{"compound": "CdMg2Se2Te", "space_group": "Imm2, no. 44", "method": "HSE", "computed least direct gap [eV]": 2.40, "computed band gap with spin-orbit coupling [eV]": 2.28}
{"compound": "O8Re2Zn", "space_group": "P-3m1, no. 164", "method": "HSE", "computed least direct gap [eV]": 5.71}
{"compound": "Hg3As4O12I2", "space_group": "C2/c", "method": "HSE", "computed least direct gap [eV]": 2.27, "computed band gap with spin-orbit coupling [eV]": 1.96}
{"compound": "TaMoO4", "space_group": "P-1", "method": "HSE", "computed least direct gap [eV]": 2.62, "density [g/cm³]": 8.16}
{"compound": "CuGaS4SrZn", "space_group": "Cc, no. 9", "method": "HSE", "computed least direct gap [eV]": 3.16}
{"compound": "Be3Se4Zn", "space_group": "Pmn21, no. 31", "method": "HSE", "computed least direct gap [eV]": 3.99}
{"compound": "MgTe", "space_group": "F-43m", "method": "HSE", "computed least direct gap [eV]": 3.27, "computed band gap with spin-orbit coupling [eV]": 2.99, "measured": "band gap = 3.4 eV (zincblende, direct, low temperature), band gap = 3.5 eV (quoted in the Experimental column of Table 1)"}
{"compound": "BiIn2Te4", "space_group": "I4/m, no. 87", "method": "HSE", "computed least direct gap [eV]": 1.27}